Calculated properties

[PBE0] Rb2Zn2AsSb in P-6m2: mean atomic volume = 32 Å^3/atom
[GGA-PBEsol] Y2CN2O2 in P63/mmc, +2.25% uniaxial strain along [0001]: mean atomic volume = 14 Å^3/atom
[optB88-vdW] SnSbSe3 in R-3: E_form = -0.3 eV atom⁻¹
[HSE] Sc2Zr2FeRuCo2 in I4mm: bulk modulus B = 150 GPa
[MS1] KO2Cl in Cmcm: mean atomic volume = 19 Å^3/atom; vs measured: volume = 18.07 Å³/atom (293 K, diffraction)
[HSE] FrFeF6 in R-3: largest atomic spin magnetic moment = 2.627 Bohr magnetons
[SevenNet-l3i5 (machine-learned potential)] BaWF6 in Fm-3m, uniaxial strain ∥ [001]: +2%: strain-induced change in total energy = 2.972 meV per atom, stress along the uniaxial loading direction (positive for tension) = 1.777 GPa
[r²SCAN] SnSi6C in P-42m, (001) biaxial strain, ε = +2.4%: mean atomic volume = 19 Å^3/atom